Simulation summary

Compound	Symmetry	Case	Functional	Remark	Result	measured
KYGeS4	P21	-	r²SCAN+rVV10	-	phonon free energy at 50 K 37 meV atom⁻¹; phonon free energy at 100 K 33 meV atom⁻¹; phonon free energy at 200 K 15 meV atom⁻¹; phonon free energy at 298 K -13 meV atom⁻¹; phonon free energy at 600 K -141 meV atom⁻¹; phonon free energy at 1000 K -368 meV atom⁻¹	-
distrontium iridium tetroxide	I41/acd	at 300 K	r2SCAN	-	phononic part of the thermal conductivity for heat flow along the crystallographic a axis 3.2 W/mK; lattice thermal conductivity along the b axis 3.2 W/mK; phonon thermal conductivity parallel to c 3.1 W/mK	thermal conductivity = 2 W/(m K) (polycrystal, 295 K, PPMS thermal transport option)
DySI	Pmmn	electrons	HSE06	-	maximum PF/τ at room temperature 28 ×10¹⁰ W/(m K² s); maximum PF/τ at 600 K 62 ×10¹⁰ W/(m K² s); maximum PF/τ at 900 K 87 ×10¹⁰ W/(m K² s)	-
MnO24P6Ti3V2	R3	-	r²SCAN+U and HSE06	-	highest infrared-active longitudinal optical mode frequency 1287 cm-1	-
NdSF	P4/nmm	electrons	HSE06	-	Seebeck coefficient at 900 K and a carrier concentration of 1e+18 cm⁻³ -525 μV K⁻¹; Seebeck coefficient at 900 K and a carrier concentration of 1e+19 cm⁻³ -328 μV K⁻¹; Seebeck coefficient at 900 K and a carrier concentration of 1e+20 cm⁻³ -148 μV K⁻¹	-
zirconium sulfide Zr2S3	C2/m	-	r2SCAN	-	volume per atom 21 A^3/atom	-
silver zinc vanadium oxide AgZnVO4	I-4	valence-band holes	HSE06+SOC	The holes are so heavy that they may hop rather than move in bands, which the calculation assumes	maximum PF/τ at room temperature 24 ×10¹⁰ W/(m K² s); maximum PF/τ at 600 K 30 ×10¹⁰ W/(m K² s); maximum PF/τ at 900 K 31 ×10¹⁰ W/(m K² s)	-
calcium lanthanum molybdenum oxide CaLaMo2O8	I-4	-	r²SCAN+U and HSE06	-	electronic dielectric constant 4.20; lattice contribution to the static dielectric constant 10.9; real part of the refractive index 2.05; linear birefringence 0.022; normal-incidence reflectance below the band gap 0.118; electronic polarisability 20.2 Å³ per formula unit	-
cubic sodium tetraselenophosphate	I-43m	-	r2SCAN	-	C11 40.8 GPa; C12 14.6 GPa; C44 3.7 GPa	-
CaS2O3·6H2O	P-1	electron transport	HSE06+SOC	-	Seebeck coefficient at room temperature and a carrier concentration of 1e+18 cm⁻³ -453 μV K⁻¹; Seebeck coefficient at room temperature and a carrier concentration of 1e+19 cm⁻³ -259 μV K⁻¹; Seebeck coefficient at room temperature and a carrier concentration of 1e+20 cm⁻³ -99 μV K⁻¹; Seebeck coefficient at room temperature and a carrier concentration of 1e+21 cm⁻³ -33 μV K⁻¹	-
magnesium cadmium sulfide MgCdS2	Cm	at 300 K	r2SCAN	-	phononic part of the thermal conductivity for heat flow along the crystallographic a axis 7.0 W/mK; lattice thermal conductivity along the b axis 9.9 W/mK; phonon thermal conductivity parallel to c 7.4 W/mK	-
lacunar spinel AlMo4S8	F-43m	-	r2SCAN	-	one-dimensional r.m.s. amplitude of vibration of aluminum atoms at 298 K 0.075 Å; one-dimensional r.m.s. amplitude of vibration of molybdenum atoms at 298 K 0.064 Å; one-dimensional r.m.s. amplitude of vibration of sulfur atoms at 298 K 0.075 Å	-
iron diarsenide	Pnnm	-	r²SCAN+SOC	The undoped crystal's own electrons and holes change the coefficient by 10 μV/K or more up to 10¹⁹ per cm³ at 600 K and up to 10²⁰ at 900 K, and the second set's often at heavier doping and lower temperature too. Those values, of which some even have their sign reversed, hang on the gap, and on giving electrons and holes the same relaxation time. r2SCAN usually makes a gap too narrow. HSE06 gives these bands a gap of 1.29 eV	intrinsic thermopower at room temperature -165 μV K⁻¹; intrinsic thermopower at 600 K -113 μV K⁻¹; intrinsic thermopower at 900 K -105 μV K⁻¹	-
zinc palladium fluoride Zn2PdF6	P-31m	-	r2SCAN	-	phonon cutoff frequency 486 cm-1; centroid of the phonon DOS 252 cm-1; Debye temperature ΘD based on the mean phonon frequency ⟨ω⟩ 484 K; maximum phonon gap width Δω_max 0 cm-1; zero-point vibrational energy (ZPVE) 46.9 meV atom⁻¹; specific heat at constant volume at 298 K 0.555 J/g·K	-
rhombohedral bismuth triiodide	-	-	r²SCAN+rVV10	-	volume per atom 43 A^3/atom	volume = 42.23 Å³/atom (diffraction)
chromium diphosphide	C2/m	-	r2SCAN	-	maximum phonon energy 65 meV	-